formula; space group; functional; V/N [A^3/atom]; experiment
AlInGa2S6; R3, #146; LDA; 18.3; -
CdAs2; I4_122, #98; PET-OMat-S+D3(BJ) (machine-learned potential); 25.0; -
VS2; R-3m, #166; PBE+D3(BJ); 16.5; -
LiTaO3; Cmcm; GGA-PBE; 14.5; LiTaO3 (R3c): volume = 10.56 Å³/atom (diffraction)